HSE06 gives Fe2Ga2Te5 (space group P-3m1, #164) (remark: not the ground state) a magnetic moment of 0.89 μ_B/atom.
Experimentally, unstrained AgInSe2 (I-42d) has a volume of 27.27 Å³/atom (diffraction). r2SCAN predicts that silver indium selenide (AgInSe2) (space group P42/m, #84) (uniaxial strain ε = -0.5% along [100]) has an average volume per atom of 33.5 Å^3/atom.
r2SCAN predicts that Zn3STe2 (space group Imm2, #44) has a hole effective mass mh* harmonically averaged over directions of 0.268 m_0.
LAK predicts that Cs5AuO2Se (space group P4/mmm, #123) has a CBM effective mass of 1.00 m_0.
MACE-MPA-0 (machine-learned potential) predicts that VNi5Cu2 (space group I4/mmm) has a minimum optical phonon frequency ω_min at the Γ point (imaginary modes negative) of 138.3 cm^-1.
r2SCAN predicts that W3MoO12 (space group Pmm2) (+0.5% biaxial strain in the (010) plane) has an average volume per atom of 14.1 Å^3/atom.
LDA gives Ti2CrRu (space group Fm-3m, #225) an average DOS within approximately ±0.2 eV of the Fermi level of 1.104 states/eV per atom, an average vF of 3.991 10⁵ m/s and a maximum local spin moment of 0.000 Bohr magnetons.
r2SCAN predicts that Rh4Sb4SeS3 (space group R3, #146) (ε_biax = +3% in the (0001) plane, all other strains zero) (remark: doubtful) has a CBM effective mass of 2.41 m_0.
SevenNet-0 (machine-learned potential) gives RuNi3Co3Al (space group R3m) a minimum optical phonon frequency ω_min at the Γ point (imaginary modes negative) of 94.85 cm^-1.
rSCAN gives RbKCu2C4 (space group P-4m2, #115) (P = 4 GPa) a computed Eg (direct) of 1.699 eV.
MACE-MPA-0 (machine-learned potential) gives Sr3SiS (space group Pm-3m, #221) an average volume per atom of 35.3 Å^3/atom.
r2SCAN gives Tl2SeCl4Br2 (space group I4/mmm, #139) ((001) in-plane biaxial strain of -3%) an average volume per atom of 27.6 Å^3/atom.
PET-MAD-S 1.6+D3(BJ) (machine-learned potential) gives KBaTeF (space group P4/nmm, #129) (remark: without LO-TO splitting) a highest Γ-point phonon frequency of 266 cm^-1.
r2SCAN predicts that ZrCrSb (space group Pnma, #62) has a B0 of 107 GPa.
revTPSS predicts that Pd3InSn2 (space group P6/mmm, #191) (P6/mmm-ordered, unlike-pair fraction 30%) (remark: doubtful: it includes the strain energy of another functional's geometry) has a ΔE relative to the P6/mmm ordered structure (60% unlike pairs) of 23.06 meV/atom.
HSE06 gives YCoF5 (space group C2/c, #15) a lattice parameter a of 8.974 Å, a b of 6.682 Å, a c-axis lattice parameter of 7.526 Å, a ρ of 3.917 g/cc, an average nearest-neighbor distance of 2.049 Å and a lattice angle β of the conventional cell of 114.2 °.
PBEsol gives Ti2ZrPd4Ge2Si2 (space group Immm) an average volume per atom of 15.4 Å^3/atom.
HISS gives RbCl2 (space group I4/mmm, #139) ((110) in-plane biaxial strain of +1.5%) (remark: doubtful) a hole effective mass mh* harmonically averaged over directions of 2.183 m_0.
r2SCAN predicts that HfTiNb2Si8 (space group P2, #3) has an average volume per atom of 14.8 Å^3/atom.
SG4 gives LaZrN2 (space group R-3m, #166) ((0001) in-plane biaxial strain of +2.25%) an average DOS within approximately ±0.2 eV of the Fermi level of 0.262 states/eV per atom, an average vF of 7.539 10⁵ m/s, a strain energy Es of 13.53 meV/atom and an average in-plane normal stress (+ tensile, − compressive) of 6.797 GPa.
vdW-DF-cx predicts that YScTl2Te4 (space group P2/m, #10) has an enthalpy of formation of -1.03 eV per atom.
r2SCAN predicts that In5GaAs2Sb4 (space group Pm, #6) has a lattice parameter a of 7.125 Å, a b of 4.084 Å, a c-axis lattice parameter of 10.64 Å, a ρ of 6.870 g/cc, an average nearest-neighbor distance of 2.878 Å and a lattice angle β of the conventional cell of 90.29 °.
In experiments on SnO (P4/nmm), the refractive index is 2.78 (at 589 nm). LAK gives tin monoxide (SnO) (space group Pca21, #29) an onset energy of strong light absorption (abs. coeff. 10/μm) of 3.027 eV, a reflectivity at 589 nm of 21.93 %, an optical constant n at 589 nm of 2.762, an optical extinction coefficient at a wavelength of 589 nm of 0.000, an optical constant n at 193 nm of 1.522 and an optical extinction coefficient at a wavelength of 193 nm of 1.210.
LMBJ gives Mg2ZnHgSSe3 (space group Pm, #6) (P = 2 GPa) a CBM effective mass of 0.21 m_0.